C3H6N6O5 (P21/c): theory against experiment

Volume
- calculated, r2SCAN+D3(BJ): 9.445 Å³/atom
- calculated, MACE-MPA-0+D3(BJ) (machine-learned potential): 10.47 Å³/atom
- calculated, rVV10: 9.57 Å³/atom
- calculated, HSE06+D3(BJ): 9.703 Å³/atom
- calculated, r2SCAN+rVV10: 9.3 Å³/atom
- expt.: 9.64 Å³/atom (173 K, diffraction)